Simulation summary

Calculations on Nb₄AlC₂As [P6̄m2] with r2SCAN meta-GGA (remark: metallic, and in good metals electrons carry most of the heat) yield an electronic heat conductivity λ_e at room temperature by the Wiedemann–Franz–Lorenz law of 27 W m⁻¹ K⁻¹, a B/G ratio of 1.59, a speed of longitudinal sound waves of 7.04 km/s, a shear sound velocity of 4.11 km/s, an average speed of sound of 4.56 km/s, a Debye temperature of 557 K and a minimum lattice thermal conductivity of 1.4 W m⁻¹ K⁻¹. Calculations on erbium antimonide (Er₄Sb₃) [I4̄3d] with r2SCAN+rVV10 (remark: metallic, and in good metals electrons carry most of the heat) yield a charge-carrier thermal conductivity LσT at room temperature calculated with r²SCAN of 6.1 W m⁻¹ K⁻¹, a B/G ratio of 2.18, a speed of longitudinal sound waves of 3.66 km/s, a shear sound velocity of 1.95 km/s, an average speed of sound of 2.18 km/s, a Debye temperature of 218 K and a minimum lattice thermal conductivity of 0.48 W m⁻¹ K⁻¹. With r2SCAN meta-GGA, we obtain for TiTaMoIr [F-43m] (remark: metallic, and in good metals electrons carry most of the heat) an electronic heat conductivity λ_e at room temperature by the Wiedemann–Franz–Lorenz law of 66 W m⁻¹ K⁻¹, a B/G ratio of 2.03, a speed of longitudinal sound waves of 5.50 km/s, a shear sound velocity of 3.00 km/s, an average speed of sound of 3.34 km/s, a Debye temperature of 398 K and a minimum lattice thermal conductivity of 1.0 W m⁻¹ K⁻¹. Calculations on MgHf [P4/nmm] with r2SCAN meta-GGA (remark: metallic, and in good metals electrons carry most of the heat) yield an electronic heat conductivity λ_e at room temperature by the Wiedemann–Franz–Lorenz law of 45 W m⁻¹ K⁻¹, a B/G ratio of 1.63, a speed of longitudinal sound waves of 3.96 km/s, a shear sound velocity of 2.30 km/s, an average speed of sound of 2.56 km/s, a Debye temperature of 270 K and a minimum lattice thermal conductivity of 0.60 W m⁻¹ K⁻¹. Calculations on intermetallic CaV₂Ga₄ [I4/mmm] with r2SCAN meta-GGA (remark: metallic, and in good metals electrons carry most of the heat) yield an electronic heat conductivity λ_e at room temperature by the Wiedemann–Franz–Lorenz law of 22 W m⁻¹ K⁻¹, a B/G ratio of 1.31, a speed of longitudinal sound waves of 5.56 km/s, a shear sound velocity of 3.42 km/s, an average speed of sound of 3.78 km/s, a Debye temperature of 439 K and a minimum lattice thermal conductivity of 1.1 W m⁻¹ K⁻¹. With r2SCAN meta-GGA, we obtain for Rh3In [I4/mmm] (remark: metallic, and in good metals electrons carry most of the heat) an electronic heat conductivity λ_e at room temperature by the Wiedemann–Franz–Lorenz law of 15 W m⁻¹ K⁻¹, a B/G ratio of 2.49, a speed of longitudinal sound waves of 5.33 km/s, a shear sound velocity of 2.73 km/s, an average speed of sound of 3.05 km/s, a Debye temperature of 368 K and a minimum lattice thermal conductivity of 0.98 W m⁻¹ K⁻¹. With r2SCAN meta-GGA, we obtain for intermetallic Sr₂ZnGa₃ [Cm] (remark: metallic, and in good metals electrons carry most of the heat) a κ_e at room temperature (Wiedemann–Franz, PBEsol) of 20 W m⁻¹ K⁻¹, a B/G ratio of 1.34, a speed of longitudinal sound waves of 4.17 km/s, a shear sound velocity of 2.55 km/s, an average speed of sound of 2.82 km/s, a Debye temperature of 293 K and a minimum lattice thermal conductivity of 0.63 W m⁻¹ K⁻¹. With r2SCAN meta-GGA, we obtain for Rh₂GeAs [Pmc2₁] (remark: metallic, and in good metals electrons carry most of the heat) an electronic heat conductivity λ_e at room temperature by the Wiedemann–Franz–Lorenz law of 32 W m⁻¹ K⁻¹, a B/G ratio of 2.10, a speed of longitudinal sound waves of 5.52 km/s, a shear sound velocity of 2.98 km/s, an average speed of sound of 3.32 km/s, a Debye temperature of 398 K and a minimum lattice thermal conductivity of 1.0 W m⁻¹ K⁻¹. Calculations on intermetallic CaNiAu [Imma] with r2SCAN meta-GGA (remark: metallic, and in good metals electrons carry most of the heat) yield an electronic heat conductivity λ_e at room temperature by the Wiedemann–Franz–Lorenz law of 42 W m⁻¹ K⁻¹, a B/G ratio of 2.60, a speed of longitudinal sound waves of 4.05 km/s, a shear sound velocity of 2.04 km/s, an average speed of sound of 2.29 km/s, a Debye temperature of 260 K and a minimum lattice thermal conductivity of 0.66 W m⁻¹ K⁻¹. Calculations on intermetallic SrPdAl₃ [I4mm] with r2SCAN meta-GGA (remark: metallic, and in good metals electrons carry most of the heat) yield an electronic heat conductivity λ_e at room temperature by the Wiedemann–Franz–Lorenz law of 53 W m⁻¹ K⁻¹, a B/G ratio of 1.91, a speed of longitudinal sound waves of 5.35 km/s, a shear sound velocity of 2.97 km/s, an average speed of sound of 3.31 km/s, a Debye temperature of 358 K and a minimum lattice thermal conductivity of 0.83 W m⁻¹ K⁻¹. With r2SCAN meta-GGA, we obtain for intermetallic YCu₃Zn₂ [Cmmm] (remark: metallic, and in good metals electrons carry most of the heat) an electronic heat conductivity λ_e at room temperature by the Wiedemann–Franz–Lorenz law of 51 W m⁻¹ K⁻¹, a B/G ratio of 2.29, a speed of longitudinal sound waves of 4.85 km/s, a shear sound velocity of 2.55 km/s, an average speed of sound of 2.85 km/s, a Debye temperature of 342 K and a minimum lattice thermal conductivity of 0.90 W m⁻¹ K⁻¹. Calculations on fcc Cu with r2SCAN meta-GGA (remark: metallic, and in good metals electrons carry most of the heat) yield an electronic heat conductivity λ_e at room temperature by the Wiedemann–Franz–Lorenz law of 430 W m⁻¹ K⁻¹, a B/G ratio of 2.84, a speed of longitudinal sound waves of 5.10 km/s, a shear sound velocity of 2.50 km/s, an average speed of sound of 2.81 km/s, a Debye temperature of 371 K and a minimum lattice thermal conductivity of 1.1 W m⁻¹ K⁻¹. When Cu (Fm-3m) is measured, the longitudinal speed of sound is 5.01 km/s (approximate), the transverse speed of sound is 2250 m/s (polycrystal, ultrasonic), the mean speed of sound is 2.612 km/s (Debye average of CRC Handbook measured speeds) and the Debye temperature is 310 K (fcc, approximate, temperature dependent).